First-principles data

crystal & space group & system & theory & remark & result & experimental value \\
\hline
BeLa3CrS7 & P63 & neutral S vacancy (site 1 of 3), 24-atom cell & r2SCAN+rVV10 & not the ground state & calculated widest gap near the Fermi level 0.652 eV; calculated gap between filled and empty levels 0.080 eV & - \\
Zn2SnSiP4 & I-4 & - & SCAN+rVV10 & - & calculated widest gap near the Fermi level 1.439 eV; calculated gap between filled and empty levels 1.439 eV & - \\
ZnCd$_2$Se$_3$ & #157 & tellurium incorporated on the selenium sublattice (next to 3 Cd and 1 Zn), 1 in every 18 substituted & DSH & - & calculated widest gap near the Fermi level 2.128 eV; calculated gap between filled and empty levels 2.128 eV & undoped ZnCd2Se3 (alloy, P63mc): band gap 1.99 eV (295 K, photoluminescence) \\
SnNiLuLi & #216 & neutral vacancy on the lithium sublattice, 32-atom host supercell & HSE06 hybrid DFT & - & calculated widest gap near the Fermi level 0.395 eV; calculated gap between filled and empty levels 0.000 eV & - \\
In3Al3P4As2 & P3m1 & - & HSE06 hybrid DFT & - & calculated widest gap near the Fermi level 1.723 eV; calculated gap between filled and empty levels 1.723 eV & - \\
Cu$_2$BaSb$_2$Se$_6$ & #2 & neutral vacancy on the selenium sublattice (next to 1 Cu and 2 Sb), 33-atom host supercell & SCAN0 & - & calculated widest gap near the Fermi level 2.067 eV; calculated gap between filled and empty levels 2.067 eV & - \\
NbCrSr$_2$O$_6$ & #12 & - & DFT (PBEsol) & not the ground state & calculated widest gap near the Fermi level 0.414 eV; calculated gap between filled and empty levels 0.414 eV & NbCrSr2O6 (Fm-3m): band gap 2.36 eV (diffuse reflectance) \\
In$_2$NiGeO$_6$ & #146 & iron incorporated on the germanium sublattice, 1 in every 4 substituted & HSE06 hybrid DFT & - & calculated widest gap near the Fermi level 2.045 eV; calculated gap between filled and empty levels 0.000 eV; net spin moment of the cell 12 μB; largest spin moment on one atom 3.948 μB & - \\
orthorhombic ZnSiN2 & Pna21 & Mn substituting for Zn, 1 in 8 & B3PW91 & - & calculated widest gap near the Fermi level 4.321 eV; calculated gap between filled and empty levels 4.321 eV; net spin moment of the cell 5 μB; largest spin moment on one atom 4.414 μB & - \\
Ba$_2$NaO$_6$I & #139 & sulfur incorporated on the oxygen sublattice, 1 in every 18 substituted & DFT (PBEsol) & doubtful & calculated widest gap near the Fermi level 1.791 eV & - \\
zinc-blende BeS & F-43m & Sb substituting for S, 1 in 27 & r2SCAN+rVV10 & - & calculated widest gap near the Fermi level 2.014 eV; calculated gap between filled and empty levels 0.000 eV & undoped BeS (F-43m): band gap 5.5 eV \\
CuInSiTe4 & I-4 & - & DFT-LDA & - & calculated widest gap near the Fermi level 0.984 eV; calculated gap between filled and empty levels 0.984 eV & - \\
ordered WSe$_{1.5}$Te$_{0.5}$ & #10 & antimony incorporated on the tellurium sublattice, 1 in every 4 substituted & HSE06+D3(BJ) & - & calculated widest gap near the Fermi level 1.129 eV; calculated gap between filled and empty levels 0.000 eV & - \\
FeLa$_2$LiO$_6$ & #148 & radium incorporated on the lanthanum sublattice, 1 in every 8 substituted & HLE16 & not the ground state & calculated widest gap near the Fermi level 0.829 eV; calculated gap between filled and empty levels 0.000 eV & - \\
wurtzite MgTe & P63mc & Re substituting for Mg, 1 in 24 & DD-r2SCANH & - & calculated widest gap near the Fermi level 3.183 eV; calculated gap between filled and empty levels 3.183 eV; net spin moment of the cell 5 μB; largest spin moment on one atom 4.068 μB & undoped MgTe (β, wurtzite, P63mc): band gap 3.49 eV (direct) \\
TlHg$_2$AgS$_4$ & #121 & bismuth incorporated on the mercury sublattice, 12.5% Bi doping & HSE06 hybrid DFT & - & calculated widest gap near the Fermi level 0.709 eV; calculated gap between filled and empty levels 0.000 eV & - \\